monoclinic Tl2HgS2 (C2/m) by r2SCAN meta-GGA => magnetic moment 0.00 μB/atom
tetragonal vanadyl trifluoride (I4_1/a), temperature: 300 by Boltzmann equation in PET-MAD, on a structure that the potential relaxed and DFT didn't => mean width of the phonons, as a share of their frequency, at 300 K by the Boltzmann equation in a learned potential 28.70 %
PrNi2 (Fd-3m) by r2SCAN meta-GGA => formation energy -0.22 eV/atom
tetragonal ZnAl2SiAs4 (I-42m), temperature: 300 by Boltzmann equation in PET-MAD, on a structure that the potential relaxed and DFT didn't => mean lattice thermal conductivity at 300 K by the Boltzmann equation in a learned potential 32.61 W/(m K), lattice thermal conductivity in its best direction at 300 K by the Boltzmann equation in a learned potential 32.98 W/(m K), lattice thermal conductivity in its worst direction at 300 K by the Boltzmann equation in a learned potential 31.88 W/(m K), ratio of the best direction's lattice thermal conductivity to the worst's at 300 K by the Boltzmann equation in a learned potential 1.03, mean lattice thermal conductivity with one isotope of each element at 300 K by the Boltzmann equation in a learned potential 34.00 W/(m K), mean width of the phonons, as a share of their frequency, at 300 K by the Boltzmann equation in a learned potential 0.40 %
orthorhombic CsYZnTe3 (Cmcm) by r2SCAN meta-GGA => volume 36.9 Å³/atom [measured: volume = 35.46 Å³/atom (153 K, diffraction)]
YTiRuO6 (P1) by HSE06 hybrid DFT => calculated least direct gap 2.47 eV, calculated band gap with spin-orbit coupling 2.37 eV
NiHf3Se6 (P63cm) by HSE06 hybrid DFT => calculated least direct gap 1.44 eV
tetragonal InAl2BiSb2 (P-4m2) by HSE06 hybrid DFT => calculated least direct gap 0.90 eV
orthorhombic K2LiAsO4 (Pbca) by r2SCAN meta-GGA => shear modulus 11 GPa, Young's modulus 30 GPa
cubic LiTiZn2 (2 2 1) (Fm-3m) by GGA-PBEsol => work function 3.80 eV
orthorhombic CaNiO3 (Cmcm) by r²SCAN, harmonic => lowest optical phonon at Γ (negative if imaginary) by r2SCAN 170 cm⁻¹, highest phonon at Γ without the LO shift by r2SCAN 612 cm⁻¹, lowest phonon among the waves that double the cell (negative if imaginary) by r2SCAN 101 cm⁻¹, most imaginary phonon (negative, or 0 if there is none) by r2SCAN 0 cm⁻¹, top of the phonon spectrum by r2SCAN 657 cm⁻¹, mean phonon frequency by r2SCAN 393 cm⁻¹
cubic ZrOsSb (F-43m), gap: HSE06, wavelength: 365, period: 100, width: 30, height: 150 by an index that was given by hand (remark: with an index that was given by hand) => wire-grid transmittance at 365 nm 58 %, film's refractive index n at 365 nm 4.04, film's extinction coefficient k at 365 nm 2.47